tetragonal ordered Ge0.1Si0.9 (No. 82), on the lattice of SnSi9 | DFT (PBEsol) | calculated energy band gap: 0.58 eV
cubic La2FeAlO6 (No. 225), at 12 GPa | LAK (remark: doubtful: the run may have ended in a false, metastable or unconverged electronic or spin state) | average DOS within approximately ±0.2 eV of the Fermi level: 0.461 states/eV per atom | spin polarization near the Fermi level: -100 % | highest spin magnetic moment among all atomic sites: 0.872 μB
InGaS2 (P63mc), +3% biaxial strain in the (0001) plane | PBE+D3(BJ) | calculated energy band gap: 0.43 eV
cubic SnC (No. 216), on the lattice of TiC | DFT (PBEsol) | single-crystal elastic constant C44: 128.1 GPa | Hill-averaged Poisson ratio: 0.382 | longitudinal sound velocity vl (polycrystalline): 7.144 km s⁻¹ | shear sound speed (polycrystalline): 3.118 km s⁻¹ | θD from elastic constants: 447.3 K
α-LiAlO2 (R-3m), +2.4% biaxial strain in the (0001) plane | DFT (PBE) | strain energy Es: 13.35 meV per atom | average in-plane stress (σxx + σyy)/2 (tensile > 0): 10.29 GPa
orthorhombic Zr3N2O3 (No. 36), +2.25% biaxial strain in the (001) plane | HSE06@PBE | calculated energy band gap: 4.18 eV
orthorhombic KTiOSe (No. 25), +0.75% biaxial strain in the (100) plane | SCAN | highest spin magnetic moment among all atomic sites: 0.890 μB
ScTaFe4 (P-6m2), spins ferromagnetic | DFT (r2SCAN) | average DOS within approximately ±0.4 eV of the Fermi level: 0.499 states/eV per atom | spin polarization near the Fermi level: 17.47 % | highest spin magnetic moment among all atomic sites: 2.563 μB [measured: ScTaFe4 (alloy, P63/mmc): ordered moment = 0.32 μB (for Fe, 1.5 K, neutron powder diffraction)]
rhombohedral GeSi3C3Sn (No. 160), -0.5% uniaxial strain along [1-100] | DFT (PBEsol) | unit-cell edge length a: 3.324 Å | c: 34.54 Å | density: 4.683 g cm⁻³ | average nearest-neighbor distance ⟨dNN⟩: 1.978 Å | minimum first-shell distance around Sn: 2.099 Å | first-shell Sn bond distance (max.): 2.228 Å
cubic NdO2 (No. 225), at 4 GPa | DFT (PBEsol) | unit-cell edge length a: 5.303 Å | density: 7.849 g cm⁻³ | average nearest-neighbor distance ⟨dNN⟩: 2.296 Å | ⟨dNN⟩ (Nd site, 8-fold coordination): 2.296 Å
orthorhombic Ti3GeO8 (No. 65), +2.4% biaxial strain in the (010) plane | GFN1-xTB (tight binding) | harmonic average of the effective mass of holes over crystal directions: 0.988 mₑ | strain energy Es: 12.81 meV per atom | average in-plane stress (σxx + σyy)/2 (tensile > 0): 8.770 GPa
tetragonal Sr2SnTiO6 (No. 123) | rigid-ion Morse (force field) | atomic volume: 12.8 A^3/atom